First-principles data

With r²SCAN+rVV10, we obtain for W3MoSe4Te4 [Pm, monoclinic] (sheared by +3.6% between the [001] and [010] axes) a mean distance to the nearest neighbour of 2.609 Å, a shortest distance from Te to its first shell of neighbours of 2.687 Å and a longest distance from Te to its first shell of neighbours of 2.819 Å.

With DFT-PBEsol, we obtain for GeO2 [C2221] (remark: doubtful: it includes the strain energy of another functional's geometry) a formation energy of -1.67 eV/atom. In the lab, GeO2 (amorphous) shows a formation enthalpy of -128.4 kcal/mol (298 K).

Calculations on Co2PtPd [Pmmm, orthorhombic] (FM ordering) with DFT-PBE yield a lattice constant a of 2.679 Å, a lattice constant b of 3.732 Å, a lattice constant c of 5.362 Å, a density of 12.99 g/cm³ and a mean distance to the nearest neighbour of 2.651 Å.

With DFT (LDA), we obtain for GaAsP2Te6 [P21] a calculated band gap of 0.17 eV.

With DFT-PBE, we obtain for ordered ZnS0.5Se0.5 [P3m1, trigonal] (under an applied pressure of 2 GPa) (remark: without LO-TO splitting) a highest zone-center phonon frequency of 327 cm-1.

Calculations on HgZn4Se4Te [Imm2, orthorhombic] ((001) in-plane biaxial strain of +1.2%) with PET-OMAD-S (machine-learned potential) yield a volume of 24.9 Å³/atom.

Calculations on NiFe [P-6m2] (-2.4% uniaxial strain along [1-100], other dimensions held) with DFT (LDA) yield a calculated band gap of 0.00 eV.

Calculations on ordered Ga0.75Al0.25P [R3m, rhombohedral] with DFT-PBE yield a calculated band gap of 1.61 eV.

Calculations on GaAlP2 [R3m] (-1.5% biaxial strain in the (0001) plane) with GFN1-xTB (tight binding) yield a volume of 22.5 Å³/atom.

Calculations on zinc-blende HgSe ((001) in-plane biaxial strain of +4.5%) with DFT-r2SCAN yield a volume of 30.1 Å³/atom. Experimentally, unstrained HgSe (F-43m) has a volume of 28.15 Å³/atom (diffraction).

With PW91, we obtain for BaNi2V2O8 [R-3] a hole mass (harmonic mean over directions) of 3.972 m_e and a largest spin moment on one atom of 1.383 μB. Experiment gives BaNi2V2O8 (R-3) an ordered moment of 1.55 μB (for Ni, 8 K, neutron powder diffraction).

Calculations on AsSbSeTe2 [R3m, rhombohedral] with PBE+D3(BJ) yield a formation energy of -0.12 eV/atom.

With HSE06@PBE, we obtain for AgCd2GaS4 [Pmn21] a calculated smallest direct gap of 2.178 eV. Measurements on it find an optical gap of 2.15 eV (orthorhombic, 300 K).

Calculations on WMoS2Se2 [P-3m1] (+1% uniaxial strain along [1-100]) with GFN1-xTB (tight binding) (remark: doubtful: it relaxed to a cell whose proportions differ from the given one's by over 8%) yield a mean electron effective mass of 0.63 m_e.

With DFT-PBE, we obtain for ZrSi3Ge4 [P3m1] a calculated band gap of 0.00 eV.

With DFT-r2SCAN, we obtain for MgNbPBr [Pmm2, orthorhombic] a calculated band gap of 0.00 eV.

With PET-OMAD-S (machine-learned potential), we obtain for Cs2NaPb3I9 [P-3m1, trigonal] a formation energy of -1.02 eV/atom.

Calculations on TaSiC2 [Pmm2] with rSCAN yield a density of states within about 0.2 eV of the Fermi level of 0.303 states/eV per atom and a mean Fermi velocity of 4.197 10⁵ m/s.

Calculations on CaFeNbO5 [Cc, monoclinic] with PBE+U yield a volume of 13.8 Å³/atom.

With DFT-r2SCAN, we obtain for CrNbS4 [Cmmm, orthorhombic] ((001)-layered antiferromagnetic order) a density of states within about 0.4 eV of the Fermi level of 0.358 states/eV per atom and a largest spin moment on one atom of 2.544 μB.

Calculations on Ga3As2Sb [Imm2, orthorhombic] with DFT-PBE (remark: doubtful) yield an elastic Debye temperature of 292.3 K.

With DFT-PBEsol, we obtain for Ga2AlInO6 [R3, rhombohedral] (under an applied pressure of 2 GPa) a lattice constant a of 5.055 Å, a lattice constant c of 13.53 Å, a density of 6.276 g/cm³, a mean distance to the nearest neighbour of 1.926 Å, a shortest distance from In to its first shell of neighbours of 2.075 Å and a longest distance from In to its first shell of neighbours of 2.277 Å.

Calculations on Pb6SeS2Te3 [P31m, trigonal] with DFT-PBEsol yield a hole mass (harmonic mean over directions) of 0.435 m_e.

With MACE-MPA-0 (machine-learned potential), we obtain for NaLaZr2O6 [Cmmm, orthorhombic] a lowest optical phonon at the zone centre (negative if imaginary) of -122.7 cm⁻¹.

With DFT-r2SCAN, we obtain for zinc-blende AlN (ε_[001] = +2%, uniaxial) a volume of 10.5 Å³/atom. When unstrained AlN (P63mc) is measured, the volume is 10.43 Å³/atom (diffraction).

Calculations on Pb2CoZnS4 [P4/mmm] with HSEsol yield a net magnetic moment of 0.12 μB/atom.

With DFT-PBE, we obtain for YLuO3 [P3m1] a formation energy of -3.47 eV/atom.

Calculations on BaTe3 [P-42_1m, tetragonal] with DFT-PBE yield a volume of 35.9 Å³/atom.

Calculations on ordered In0.75Ga0.25Se [P3m1, trigonal] (ε_[1-100] = +2%, uniaxial) with PBE+D3(BJ) yield a lattice constant a of 4.019 Å, a lattice constant c of 16.51 Å, a density of 5.317 g/cm³, a mean distance to the nearest neighbour of 2.619 Å, a shortest distance from Ga to its first shell of neighbours of 2.541 Å and a longest distance from Ga to its first shell of neighbours of 2.628 Å.

With DFT (LDA), we obtain for ordered Sn0.25Ge0.75 [R3m, rhombohedral] (ε_[11-20] = -1.5%, uniaxial) a density of states within about 0.2 eV of the Fermi level of 0.040 states/eV per atom, an energy relative to the unstrained cell of 1.821 meV/atom and a uniaxial stress, positive in tension of -1.581 GPa.

Calculations on FeCoPdNi [Pmmm, orthorhombic] ((100) in-plane biaxial strain of -1.5%) with DFT-PBEsol yield a lattice constant a of 3.625 Å, a lattice constant b of 3.527 Å, a lattice constant c of 3.636 Å, a density of 9.999 g/cm³, a mean distance to the nearest neighbour of 2.529 Å and a shortest distance from Ni to its first shell of neighbours of 2.529 Å.

Calculations on TaNbW2O8 [Pm, monoclinic] with DFT-PBEsol yield a volume of 11.3 Å³/atom.